DFT results

crystal & symmetry & system & method & remark & result & experiment \\
\hline
SrInSn & P6$_{3}$/mmc, No. 194 & - & WC & doubtful: it includes the strain energy of another functional's geometry & formation energy -0.56 eV/atom & - \\
Na$_{6}$O$_{2}$BrCl & Fm$\bar{3}$m, No. 225 & - & r²SCAN & - & hole mass (harmonic mean over directions) 1.781 m_e & - \\
Ga$_{6}$P$_{5}$N & P31m, No. 157 & - & GGA-PBEsol & - & mean electron effective mass 0.12 m_e & - \\
Zn3SO2 & Cmc21 & (110) surface, 5.1 Å film & rev-vdW-DF2 & - & electron affinity 4.49 eV & - \\
Si$_{2}$CGe & R3m, No. 160 & (11$\bar{2}$0) facet, 5.1-Å-thick slab & GGA-PBE & - & mean distance to the nearest neighbour 2.008 Å; distance between the film's outermost nuclei 4.777 Å; shortest distance between two atoms 1.812 Å & - \\
MnBi$_{2}$Te$_{4}$ & - & freestanding sheet & r²SCAN & - & electron affinity 3.90 eV & - \\
In$_{2}$PSb & R3m, No. 160 & selenium atom occupying an antimony lattice site, 1-in-7 replacement & r²SCAN & - & density of states within about 0.4 eV of the Fermi level 0.144 states/eV per atom & - \\
Li$_{4}$NF & I4$_{1}$/a, No. 88 & - & GGA-PBE & doubtful: it includes the strain energy of another functional's geometry & formation energy -1.18 eV/atom & - \\
SrIn$_{2}$Al$_{2}$ & Imm2, No. 44 & (100) facet, 4.7-Å-thick slab & GGA-PBE & - & surface energy 0.62 J/m2 & - \\
Al$_{4}$PN$_{3}$ & - & freestanding sheet & GGA-PBEsol & doubtful & formation energy -0.50 eV/atom & - \\
LuScTaNbO8 & P2 & - & GGA-PBEsol & - & energy of mixing from Lu2TaNbO8 and Sc2TaNbO8 in the P2 structure 13.65 meV/atom & - \\
cadmium indium selenide (CdIn$_{2}$Se$_{4}$) & I$\bar{4}$2m, No. 121 & (101) facet, 5.3-Å-thick slab & GGA-PBEsol & - & electron affinity 4.62 eV & - \\
rocksalt zirconium nitride & Fm$\bar{3}$m, No. 225 & (110) facet, 8.1-Å-thick slab & LDA & - & density of states within about 0.2 eV of the Fermi level 0.533 states/eV per atom & - \\
WMo3 & Cmmm & (010) surface, 8.9 Å film & GGA-PBEsol & - & mean distance to the nearest neighbour 2.650 Å; distance between the film's outermost nuclei 6.531 Å; shortest distance between two atoms 2.637 Å & - \\
Y2Re4SiGeC2 & Amm2 & - & TPSS & doubtful: it includes the strain energy of another functional's geometry & formation energy -0.39 eV/atom & - \\
Co2Cu2Al & Imm2 & (110) surface, 6.2 Å film & rVV10 & doubtful: it includes the strain energy of another functional's geometry & surface energy 1.63 J/m2 & - \\
α-Si3N4 & P31c & - & GGA-PBE & doubtful: it includes the strain energy of another functional's geometry & formation energy -1.09 eV/atom & formation enthalpy -828.7 kJ/mol (powder, 298.15 K, fluorine combustion calorimetry) \\
InGaS2 & P-6m2 & neutral In-on-Ga antisite, 32-atom cell & LDA & - & calculated widest gap near the Fermi level 0.773 eV; calculated gap between filled and empty levels 0.773 eV & - \\
Ga2AlPAs2 & P3m1 & - & PET-OMAD-S (machine-learned potential) & - & bulk modulus 70 GPa & - \\
PtCo$_{2}$Si$_{6}$ & Immm, No. 71 & neutral native platinum interstitial, supercell of 36 atoms & GGA-PBE & - & largest shift of a host atom 2.659 Å & - \\
Y$_{2}$Sc$_{3}$N$_{5}$ & C2/m, No. 12 & neutral antisite yttrium on the scandium sublattice (site 1 of 2), supercell of 30 atoms & GGA-PBEsol & - & mean outward shift of the defect site's first shell of neighbours 0.066 Å; largest shift of a host atom 0.077 Å & - \\
Ti$_{2}$ReB$_{2}$ & P4/mbm, No. 127 & tungsten atom occupying a rhenium lattice site, 1-in-6 replacement & r2SCAN+rVV10 & doubtful: it includes the strain energy of another functional's geometry & substitution energy 1.05 eV & - \\
Ge$_{3}$Si$_{3}$N$_{8}$ & C2, No. 5 & - & GGA-PBE & - & calculated widest gap near the Fermi level 2.856 eV; calculated gap between filled and empty levels 2.856 eV & - \\
lautite (CuAsS) & - & neutral sulfur vacancy, pure-element reservoirs, 24-atom supercell & LDA & doubtful: it includes the strain energy of another functional's geometry & formation energy 2.43 eV & - \\